DFT results

- Ca2Ni (Cmcm), (100) surface, 8.3 Å film: GGA-PBEsol work function Φ 2.78 eV
- scandium digermanide (No. 63): GGA-PBEsol calculated VBM–CBM gap 0.00 eV; vs measured: band gap = 0 eV (a metal, no gap)
- SrTiIr(100) surface (No. 129), 6.4 Å film: r²SCAN density of states within about 0.2 eV of the Fermi energy 1.126 states/eV per atom
- Sc3Au2AlZn3 (Cm): optB86b-vdW (remark: doubtful: it includes the strain energy of another functional's geometry) Sc3Au2Zn4–Sc3Au2Al4 mixing energy (C2/m endmembers as reference) -9.562 meV/atom
- zinc-blende mercuric selenide, Co_Hg center, 12.5% Co: PBEsol+U+SOC net magnetic moment of the simulation cell (spin only) 2.96 Bohr magnetons, highest spin moment of any atom 2.496 Bohr magnetons, largest orbital moment magnitude on any atom 0.197 Bohr magnetons
- Li4SrAs2 (No. 166), Si_As center, 1 in 14: BLYP+D3 (remark: doubtful: it includes the strain energy of another functional's geometry) substitution energy E_sub 2.93 eV
- HfRuPtSi2(100) surface (No. 119), 3.9 Å film: r²SCAN γ_surf 1.91 J m-2
- ZrTi3N (No. 221), Vac_Ti^0 center, 40-atom cell: SG4 density of states within about 0.4 eV of the Fermi energy 1.047 states/eV per atom
- Au3Cu2 (C2/m), (001) surface, 4.5 Å film: r²SCAN mean nearest-neighbor separation 2.615 angstrom, slab thickness between the outermost nuclei 3.184 angstrom, shortest interatomic contact 2.583 angstrom
- Ga6Se5S (No. 8), free-standing 2D crystal, 2 layers: rVV10 cleaving energy 0.35 J m-2
- Ti4Nb4Zn(100) surface (No. 139), 4.7 Å film: r²SCAN+rVV10 γ_surf 2.34 J m-2
- dihafnium nitride(010) surface (No. 58), 13.6 Å film: r²SCAN+D3(BJ)+SOC (remark: doubtful: it includes the strain energy of another functional's geometry) γ_surf 3.03 J m-2
- nickel disilicide (No. 225), Zr_Ni center, 1 in 8: r²SCAN mean dopant-site bond length (CN = 8) 2.630 angstrom, volumetric strain based on volume per atom 6.268 %
- Al2NP(110) surface (No. 26), 6.0 Å film: HISS (remark: doubtful: it includes the strain energy of another functional's geometry) γ_surf 0.96 J m-2
- CrOF3 (P41), neutral F vacancy (site 2 of 3), 40-atom cell: r²SCAN (remark: doubtful: two programs disagree under PBEsol) highest spin moment of any atom 1.628 Bohr magnetons
- kesterite CZGS (No. 82): GGA-PBEsol calculated largest gap near EF 0.651 eV, calculated HOMO-LUMO gap 0.651 eV; vs measured: band gap = 2.07 eV (300 K, optical transmission)
- silver tetrachloroaurate, free-standing 2D crystal: HISS calculated largest gap near EF 3.029 eV, calculated HOMO-LUMO gap 3.029 eV
- Bi3SbSTe5 (No. 8), Vac_Te^0 center (site 5 of 5), 30-atom cell, from the pure elements: MS0 (remark: doubtful: it includes the strain energy of another functional's geometry) formation energy 1.83 eV
- Cu3AgCd2Si2S4Te4 (No. 5): WC (remark: doubtful: it includes the strain energy of another functional's geometry) Cu2CdSiS2Te2–Ag2CdSiS2Te2 mixing energy (Fmm2 endmembers as reference) 3.896 meV/atom
- MnAu5Cu2 (No. 55), Cu_Au^0 center (site 3 of 3), 32-atom cell, from the pure elements: r²SCAN formation energy 0.23 eV
- MoZn3 (No. 221), Mo_Zn^0 center, 32-atom cell, Zn-rich: r²SCAN formation energy 1.86 eV
- LaIr3Ni2 (No. 191): GGA-PBEsol density of states within about 0.4 eV of the Fermi energy 0.910 states/eV per atom
- CsTiSeS2(100) surface (No. 2), 5.4 Å film: HSE mean nearest-neighbor separation 2.494 angstrom, slab thickness between the outermost nuclei 3.192 angstrom, shortest interatomic contact 2.137 angstrom
- Ti5AlSb2(101) surface (No. 140), 11.5 Å film: HSE calculated VBM–CBM gap 0.00 eV